DFT results

SrAu2Ga [R-3m, No. 166] by SOGGA11 -> density of states N(E) averaged over approximately EF ± 0.2 eV 0.414 states/eV per atom, avg. Fermi velocity vF 8.908 10⁵ m/s
SrSn5Te6 [C2/m, No. 12] by DFT (PBEsol) -> formation energy per atom -0.51 eV/atom
MgHfPd2 [Fm-3m], +1% biaxial strain in the (111) plane by hybrid DFT (HSE06) -> V/N 17.3 Å^3/atom
ZrMoZn4 [F-43m, No. 216] by rMS-RPBEl -> V/N 15.0 Å^3/atom
CdAl4As4S [R3m, No. 160], -0.5% (10-10) biaxial strain by DFT (PBEsol) -> elastic strain energy 0.482 meV/atom, average in-plane stress (tensile positive) -0.670 GPa
CuInSiS4 [I-4], on the lattice of CuInSiSe4 by DD-RSH-CAM -> calculated min. direct gap 2.968 eV
KInI2 [R3m, No. 160] by AFQMC -> cohesive energy of the solid 2.670 eV/atom
Ba2HgCu [R3m, No. 160] by DFT (PBEsol) -> lowest ω_opt(Γ) (< 0 if imaginary) 47.82 cm-1
Cd3InGa2Sb3S3 [Cm] by optB88-vdW (remark: doubtful: it includes the strain energy of another functional's geometry) -> excess enthalpy over a mechanical mixture of R3m CdGaSbS and R3m CdInSbS -0.911 meV/atom
Hf3VC4 [Pm-3m, No. 221] by PET-OMAD-S (machine-learned potential) -> lowest ω_opt(Γ) (< 0 if imaginary) 123.9 cm-1
TaPSe [Immm, No. 71] by TPSS -> density of states N(E) averaged over approximately EF ± 0.4 eV 0.395 states/eV per atom
Mg2ZnO3 [Immm, No. 71], 8 GPa by rigid-ion Morse (force field) -> V/N 9.0 Å^3/atom
Cd6Zn2Se5Te3 [P3m1, No. 156] by hybrid DFT (HSE06) -> calculated min. direct gap 0.891 eV, orientationally averaged effective hole mass (harmonic average) 0.340 m_e
HfTi3C4 [Cmmm] by DFT (r2SCAN) -> density of states N(E) averaged over approximately EF ± 0.2 eV 0.129 states/eV per atom
rhombohedral LaAlO3 [R-3c], +0.8% biaxial strain in the (10-10) plane by r2SCAN+D4 -> calculated min. direct gap 4.314 eV; vs lab value: unstrained LaAlO3 (R-3c): band gap = 5.6 eV (single crystal, optical measurement)
YScAu2O6 [P2/m, No. 10] by DFT (r2SCAN) -> crystal density 7.563 g cm⁻³, average nearest-neighbor distance 2.029 Å, unit-cell parameter a 6.478 Å, b 3.257 Å, cell parameter along the c axis 6.643 Å, β (conventional cell) 102.3 °
GaB2P2Sb [P3m1] by hybrid DFT (HSE06) -> calculated E_gap 0.90 eV
Ti2MoGa [P4/mmm, No. 123] by DFT (r2SCAN) -> elastic stiffness coefficient c13 101.2 GPa, elastic stiffness coefficient c33 229.6 GPa, elastic stiffness coefficient c44 54.39 GPa, Hill-averaged Poisson ratio 0.322, longitudinal wave velocity of the polycrystalline aggregate 5.806 km/s, aggregate shear-wave velocity VS 2.973 km/s
CdCuZn2 [P4/mmm] by DFT (PBEsol) (remark: doubtful) -> avg. Fermi velocity vF 13.02 10⁵ m/s
Sc2MnFeAu8 [I4/mmm, No. 139] by rVV10 -> magnetic moment per atom 0.58 Bohr magnetons per atom
TiNbMoCu [F-43m, No. 216], -0.5% (001) biaxial strain by r2SCAN+SOC -> density of states N(E) averaged over approximately EF ± 0.2 eV 0.944 states/eV per atom, avg. Fermi velocity vF 3.463 10⁵ m/s, elastic strain energy 0.418 meV/atom, average in-plane stress (tensile positive) -0.847 GPa
Nb4C2SeSTe2 [Cm, No. 8] by optPBE-vdW -> density of states N(E) averaged over approximately EF ± 0.2 eV 0.175 states/eV per atom
hexagonal NbB2 by DFT (PBEsol) (remark: without LO-TO splitting) -> highest Γ-point phonon frequency 808 cm-1
PtAl [C2/m, No. 12] by DFT (r2SCAN) -> formation energy per atom -1.04 eV/atom; vs lab value: PtAl (P213): formation enthalpy = -199.9 kJ/mol (quoted from the de Boer and Pretorius compilations)